Calculated properties

LAK gives a sheet of Bi3SbTe6 (remark: doubtful) an ionization potential (IP) of 5.3 eV.
PBE+D4 predicts that ordered In0.75Ga0.25Bi (#25) has an average DOS within approximately ±0.2 eV of the Fermi level of 0.293 states/eV per atom.
GGA-PBE predicts that wurtzite CdTe has a Debye temperature ΘD from the average sound velocity of 154.8 K. In the lab, CdTe (cubic, F-43m) shows a Debye temperature of 160 K.
r²SCAN gives Os (#194) an average volume per atom of 14 Å³ per atom. As measured, Os (P63/mmc) has a volume of 13.98 Å³/atom (diffraction).
GGA-PBEsol predicts that Ga2Al3NP4 (#8) (-1% (100) biaxial strain) (remark: doubtful) has a harmonic mean of the directional hole effective masses of 0.316 m₀.
MACE-MPA-0+D3(BJ) (machine-learned potential) gives ZnAl2SiO6 (P-3m1) an average volume per atom of 10 Å³ per atom.
r²SCAN gives HfPt3Si4 (Pm) an average DOS within approximately ±0.2 eV of the Fermi level of 0.436 states/eV per atom.
GGA-PBEsol gives ordered Zr0.75Hf0.25O2 (#15) an average volume per atom of 11 Å³ per atom.
PET-OMat-S (machine-learned potential) gives Mg4CdCuO6 (#10) a frequency of the lowest Γ-point optical mode (negative values denote imaginary frequencies) of 80.33 1/cm.
MACE-MPA-0+D3(BJ) (machine-learned potential) predicts that ilmenite CdSnO3 (R-3) has an average volume per atom of 13 Å³ per atom.
GGA-PBE gives MgSiN2 (#156) (+0.5% (0001) biaxial strain) a strain energy Es of 0.592 meV/atom and a mean in-plane stress σ∥ (positive = tensile) of 1.767 GPa.
r²SCAN predicts that Sr2TiSnO6 (#123) (at p = 8 GPa) has an average volume per atom of 12 Å³ per atom.
GGA-PBE gives spinel CdIn2Se4 a length of lattice vector a of 11.57 Å, a D_calc of 5.635 g/cm³, a mean distance to the closest neighbouring atom of 2.723 Å, a shortest bond length from In to its first coordination sphere of 2.788 Å and a longest In bond length in the first coordination shell of 2.788 Å. In the lab, CdIn2Se4 (P-42m) shows a density of 5.54 g/cm³ (direct experimental density, not x-ray).
rVV10 predicts that ScGe2InTe5 (#156) (remark: doubtful) has an average DOS within approximately ±0.2 eV of the Fermi level of 0.185 states/eV per atom.
GGA-PBE predicts that PbAl2HfO6 (Imm2) (-3% biaxial strain in the (010) plane) has a longest O bond length in the first coordination shell of 2.168 Å and a strain component in the direction normal to (010) of 3.515 %.
GGA-PBEsol gives ZnSiPAs (#156) a bulk elastic modulus of 74 GPa.